Zr5Ni4Al in P4/m, +0.8% uniaxial strain along [110] by PBEsol → electronic density of states near the Fermi level (within about 0.2 eV) 0.703 states/eV per atom, strain energy E_s 0.342 meV per atom, tension-positive uniaxial stress 0.985 GPa
beta-cristobalite silicon(IV) oxide in Fd-3m, +4.5% uniaxial strain along [111] by non-SCC DFTB (tight binding) → average volume per atom 16.5 A^3/atom [expt.: unstrained SiO2 (Fd-3m): volume 15.04 Å³/atom (diffraction)]
tetragonal Mo5Si3 in I4/mcm, at 4 GPa by r2SCAN → electronic density of states near the Fermi level (within about 0.4 eV) 0.596 states/eV per atom
SiBi4Te7 in P-3m1 by HSE06 → calculated direct band gap 0.920 eV
AtIBr2 in Cmc21 by optB86b-vdW → direction-averaged hole mass m_h (harmonic mean) 1.686 mₑ
Nb3Zr3VBi2 in P-62m by HSE12 → average volume per atom 20.6 A^3/atom
Ba2LaRuO6 in R-3, +1.6% uniaxial strain along [1-100], other dimensions held by r2SCAN → calculated electronic band gap 0.99 eV
C26H10F2N4S2 in P-1, at 4 GPa by LDA → direction-averaged hole mass m_h (harmonic mean) 1.438 mₑ
C5H3BrN2O2 in P1, at 4 GPa by r2SCAN+D3(BJ) → electron band mass 1.70 mₑ
In4NPSb2 in P3m1 by PBEsol → calculated electronic band gap 0.00 eV
InAl4P4As in R3m by r2SCAN → electron band mass 0.34 mₑ
ZrTiSnS6 in R3, +1% biaxial strain in the (0001) plane by rev-vdW-DF2 → strain energy E_s 1.748 meV per atom, average in-plane stress (tensile positive) 1.412 GPa
CoNi5S8 in F-43m, +1.6% uniaxial strain along [110] by PBEsol → calculated electronic band gap 0.00 eV
As5P3 in P1, P1 order with 75% unlike pairs by r2SCAN+D3(BJ) (remark: doubtful: the gap is so narrow that the bands may be crossed or inverted) → calculated electronic band gap 0.07 eV
BaLi2GeS4 in I-42m by PET-OMAD-S (machine-learned potential) → Voigt–Reuss–Hill shear modulus 21.56 GPa, Young's modulus (Voigt–Reuss–Hill average) 55.08 GPa, polycrystalline Poisson's ratio ν (Hill average) 0.277, polycrystalline P-wave velocity 4.580 km s⁻¹, isotropic aggregate V_S 2.543 km s⁻¹, Debye temperature from elastic wave velocities 301.3 K
CdHgZn2Te4 in Cm, +1% biaxial strain in the (001) plane by Stillinger-Weber (force field) → strain energy E_s 1.385 meV per atom, average in-plane stress (tensile positive) 0.710 GPa